SrMg₂As₂ in P6₃/mmc was studied in r²SCAN, where its mean atomic volume equals 25 A^3/atom. Within r²SCAN+rVV10, Cs2Cu2TiGeO6 in Cm is found to have a mean atomic volume of 20 A^3/atom. Nd₂YMgO₅Cl in P2₁/c was studied in r²SCAN+rVV10, where its mean atomic volume equals 15 A^3/atom. Within r²SCAN, Sr2(AsO4)Cl in Cmce is found to have a mean atomic volume of 18 A^3/atom. Ga₄Al₁₂GeAs₁₅ in R3m was studied in r²SCAN, where its mean atomic volume equals 23 A^3/atom. Within r²SCAN, Hf₃Pt₃CuInSn₂ in Imm2 is found to have a mean atomic volume of 20 A^3/atom. PtTe₈ in C2/m was studied in r²SCAN+rVV10, where its mean atomic volume equals 31 A^3/atom. vaterite-type yttrium orthoborate in C2/c was studied in r²SCAN, where its mean atomic volume equals 11 A^3/atom. Measurements on YBO3 (Cmcm) find a volume of 10.89 Å³/atom (diffraction).